Formula, Space group, System, Theory, Remark, Result, measured
kesterite CZGeS, I4̄, "Mn_Zn defect, 1 in 5", Hartree-Fock, -, total spin moment ms of the cell 5 μB; largest on-site spin moment 4.776 μB, -
VB2F8, C2/m, -, r²SCAN+rVV10, -, largest on-site spin moment 2.450 μB, -
ordered MgSe₀.₅Te₀.₅, R3m, "S_Se defect, 1 in 16", DD-r²SCANH, -, calculated largest Eg near the Fermi energy 3.380 eV; calculated ε(lowest unoccupied) − ε(highest occupied) 3.380 eV, -
Zr₂Ti₂Cr₃N₇, R3m, "C_N defect (site 1 of 7), 14.3% C", r2SCAN, -, DOS within ~0.4 eV of EF 0.303 states/eV per atom; spin polarization near the Fermi level -1.39 %; total spin moment ms of the cell 7.483 μB; largest on-site spin moment 2.557 μB, -
ZrSnS₃Se, Cm, "Se_S (q = 0) defect (site 1 of 3), 36-atom cell", r²SCAN+D3(BJ), -, mean radial shift ⟨Δr⟩ of the defect's first neighbours (negative if inward) 0.038 Å; largest displacement of a host atom 0.139 Å, -
MgZn₅S₅Se, P3m1, "P_Se defect, 1 in 4", PBEsol, "doubtful: the moment doesn't fit the electron count, so bands are partly filled on this k-mesh", total spin moment ms of the cell 0.556 μB; largest on-site spin moment 0.146 μB, -
bismuth oxyselenide, I4/mmm, "Ru_Bi defect, 10% Ru", r2SCAN, -, calculated largest Eg near the Fermi energy 0.530 eV; calculated ε(lowest unoccupied) − ε(highest occupied) 0.000 eV, -
rock salt titanium(IV) carbide, -, -, LDA, -, DOS within ~0.4 eV of EF 0.161 states/eV per atom, -
Ta₂NbC₃, Cmcm, "(001) slab, 6.7 Å film", LDA, -, DOS within ~0.2 eV of EF 0.367 states/eV per atom, -
ordered Pt₃Al₀.₅In₀.₅, Fm3̄m, -, HSE06, -, ν (Hill average) 0.346; polycrystalline P-wave velocity 4.388 km s⁻¹; polycrystalline transverse sound velocity 2.129 km s⁻¹; Debye temperature from elastic wave velocities 286.5 K, -
Cs₂ZnCl₄F, P4/mmm, -, r2SCAN, -, DOS within ~0.4 eV of EF 1.594 states/eV per atom, -
In₂NP, Pmm2, -, r2SCAN, -, a 3.839 Å; length of lattice vector b 11.81 Å; c lattice constant 5.313 Å, -
HfTiNiSi2, I-4m2, -, PET-OMat-S+D3(BJ) (machine-learned potential), without LO-TO splitting, highest optical phonon frequency at Γ 533 cm^-1, -
DyCu₄In, F4̄3m, "Ag_In defect, 1 in 4", r2SCAN, "doubtful: the cells may be in different spin or electronic states, so their differences needn't come from the stated change", DOS within ~0.4 eV of EF 0.919 states/eV per atom; spin polarization near the Fermi level -60.62 %; total spin moment ms of the cell 19.3 μB; largest on-site spin moment 4.727 μB, -
Ca2Pt2Sn, C2/m, "As substituting for Sn, 1 in 6", r²SCAN+D3(BJ), -, DOS within ~0.4 eV of EF 0.406 states/eV per atom, -
Zr₄Ag₃, I4/mmm, "(100) slab, 6.7 Å film", r2SCAN, -, surface energy σ 1.73 J/m², -
NaCl-type potassium bromide, -, "(001) slab, 16.4 Å film", HSE06, -, absorptance of the freestanding film at 589 nm 0.000 %; absorptance of the freestanding film at 193 nm 3.848 %, -
CaLaPt₄Sn₂, P6̄m2, "Caᵢ (q = 0) defect, 32-atom cell, from the pure elements", r²SCAN+SOC, doubtful: it includes the strain energy of another functional's geometry, E_f 0.49 eV, -
Ru2Ni3Si5, Cmmm, -, r2SCAN, -, crystal density 7.425 g cm⁻³; average nearest-neighbor distance 2.418 Å; a 4.024 Å; length of lattice vector b 19.78 Å; c lattice constant 2.915 Å; average bond length from Si to its 14 closest atoms 2.635 Å, -
CdZn₃STe₃, Pm, -, r2SCAN, -, a 7.002 Å; length of lattice vector b 4.284 Å; c lattice constant 7.385 Å, -
CuBSe₂, C2/m, "As_Se defect (4-fold site), 1 in 16", AM05, -, DOS within ~0.4 eV of EF 0.240 states/eV per atom, -
Sb₂SeTe₂, P1̄, -, r²SCAN+D3(BJ)-ATM, -, calculated largest Eg near the Fermi energy 0.317 eV; calculated ε(lowest unoccupied) − ε(highest occupied) 0.317 eV, "Sb2SeTe2 (alloy, R-3m): band gap 0.24 eV (300 K, infrared transmission)"
CaFeIrP₂, I4̄m2, "V_Ir (q = 0) defect, 25-atom cell", PBEsol+DMFT, -, max. long-lived d moment (PM state) 0.299 μB; largest instantaneous d-shell magnetic moment 1.704 μB, -
MgCrGaS4, Imma, "neutral Cr vacancy, 28-atom cell", r²SCAN+rVV10, "doubtful: the run may have ended in a false, metastable or unconverged electronic or spin state", calculated largest Eg near the Fermi energy 0.490 eV; calculated ε(lowest unoccupied) − ε(highest occupied) 0.000 eV, -
Rh₅Sn, Cmmm, "V_Rh (q = 0) defect (site 3 of 3), 36-atom cell", r2SCAN, -, DOS within ~0.4 eV of EF 1.140 states/eV per atom, -
Sr₄AsP₃F₄, Cm, -, PET-MAD-S 1.6 (machine-learned potential), -, heat of formation -2.60 eV per atom, -
Zn₃InAlSe₆, R3, "As_Se defect (next to 1 In and 3 Zn), 1 in 18", PBEsol, -, calculated largest Eg near the Fermi energy 1.130 eV; calculated ε(lowest unoccupied) − ε(highest occupied) 0.000 eV, -
InAl₂NP₂, I4̄m2, "(100) slab, 9.4 Å film", PBEsol, -, E_vac − E_VBM 4.83 eV, -
6R-tantalum(IV) selenide, -, "Te_Se defect (site 1 of 4), 1 in 16", r2SCAN, doubtful: it includes the strain energy of another functional's geometry, substitution energy 0.78 eV, -
UCuPO, P4/nmm, "Mn_Cu defect, 1 in 8", PBEsol, -, a 3.704 Å; c lattice constant 8.099 Å; average bond length at the dopant site (8 nearest neighbors) 2.453 Å; change in average atomic volume -0.296 %, -
VSn2Se6, R-3, "sheet, 1 layer", r²SCAN+D3(BJ), -, average nearest-neighbor distance 2.555 Å; z_max − z_min of the atomic positions 3.025 Å; a 6.503 Å, -
TiVSnS6, R3, -, rev-vdW-DF2, -, DOS within ~0.2 eV of EF 0.292 states/eV per atom, -